Calculated properties

* Ga1 Hf2 N1 [P63/mmc, No. 194], +0.5% axial strain in the [1-100] direction: hybrid DFT (HSE06) calculated energy band gap 0.00 eV
* Cu1 Sn1 Te2 [R-3m, No. 166]: DFT (LDA) calculated energy band gap 0.00 eV
* Al1 As1 Ga1 N1 [R3m, No. 160], +3.6% [0001]/[11-20] shear strain: hybrid DFT (HSE06) calculated energy band gap 0.00 eV
* MgHg4STe4 [I-4m2], +0.75% biaxial strain in the (001) plane: hybrid DFT (HSE06) calculated energy band gap 0.51 eV
* Ag2 Al1 Sb1 Te4 [I-4, No. 82]: DD-PBE0 calculated energy band gap 1.12 eV
* Cl5 F3 Pt2 [Cm, No. 8]: hybrid DFT (HSE06) calculated energy band gap 2.01 eV
* ordered Mg0.5Zn0.5S0.5Se0.5 [P-4m2, No. 115], +2% (001) biaxial strain: r2SCAN0 calculated energy band gap 4.14 eV
* Ag2CdSnSTe3 [Cm]: hybrid DFT (HSE06) calculated energy band gap 0.65 eV
* Sc5Ga3N8 [Pmmm]: OFR2 calculated energy band gap 0.82 eV
* Hf1 S2 Sn1 Te2 [P3m1, No. 156], +3% axial strain in the [11-20] direction: HSE06+D3(BJ) calculated energy band gap 0.00 eV
* Cd3SSeTe [P3m1]: hybrid DFT (HSE06) calculated energy band gap 0.90 eV
* Ti3Fe [Immm]: HSEsol calculated energy band gap 0.00 eV
* Na2 O2 Zn1 [Ibam, No. 72]: DD-RSH-CAM calculated energy band gap 5.11 eV
* F1 I1 Rb1 [I4/mmm, No. 139]: r2SCAN+SOC calculated energy band gap 1.53 eV
* ordered In0.5Ga0.5BiS [Cm, No. 8]: HSEsol+SOC (remark: doubtful: the differences between the cells may be largely numerical noise or rounding) calculated energy band gap 0.43 eV
* ordered MgSe0.5Te0.5 [I-42d, No. 122]: vdW-DF-cx calculated energy band gap 2.34 eV
* Ac2 O3 [P-3m1, No. 164], 4 GPa: DD-r2SCANH calculated energy band gap 6.06 eV
* Hf3 S2 Se3 Te1 [P3m1, No. 156], (0001)-plane biaxial strain: -2.4%, cell clamped out of plane: DFT (r2SCAN) calculated energy band gap 0.00 eV
* MoN [P63/mmc], -1.2% biaxial strain in the (11-20) plane: hybrid DFT (HSE06) calculated energy band gap 0.00 eV; vs expt.: unstrained MoN (P63mc): band gap = 0 eV (a metal, no gap)
* C54 TiGe2 [Fddd], +2% biaxial strain in the (100) plane, other dimensions held: hybrid DFT (HSE06) calculated energy band gap 0.00 eV; vs expt.: unstrained TiGe2 (Fddd): band gap = 0 eV (metallic, no gap)
* Zn2Sn [Fm-3m]: LDA+SOC calculated energy band gap 0.00 eV
* Cd2 Cs2 S1 Se2 [C2/m, No. 12]: hybrid DFT (HSE06) calculated energy band gap 2.31 eV
* Ba3 Ge1 O1 S4 [R3m, No. 160]: mBEEF calculated energy band gap 3.33 eV; vs expt.: Ba3 Ge1 O1 S4 (orthorhombic antiperovskite-type, Pca21): band gap = 3.63 eV (powder, diffuse reflectance spectroscopy)
* B2 Ga2 In1 P5 [R3m, No. 160], 1.5 GPa: hybrid DFT (HSE06) calculated energy band gap 0.86 eV
* Ga3AlP3N [Pmm2]: HSEsol calculated energy band gap 0.53 eV
* ordered KCuSe0.25S0.75 [Imm2, No. 44]: DFT-PBEsol calculated energy band gap 0.34 eV
* C4 Si3 Ti1 [P3m1, No. 156], +2.4% strain along [1-100], no Poisson relaxation: M08-HX calculated energy band gap 3.73 eV
* ThSi2-type YSi2, (001)-plane biaxial strain: +1.5%, cell clamped out of plane: hybrid DFT (HSE06) calculated energy band gap 0.00 eV; vs expt.: unstrained YSi2 (phase not stated): band gap = 0 eV (metallic, no gap)
* Al5 Rh2 Ru3 [P2/m, No. 10]: r2SCAN+rVV10 calculated energy band gap 0.00 eV
* TaV2CN2 [Cm], on the lattice of TaNb2CN2: hybrid DFT (HSE06) calculated energy band gap 0.00 eV
* NaAuBaTeSe [P2], -2.4% uniaxial strain along [010]: hybrid DFT (HSE06) calculated energy band gap 2.75 eV
* Au5 Ta1 [C2/m, No. 12], +1.5% (001) biaxial strain: LDA (VWN) calculated energy band gap 0.00 eV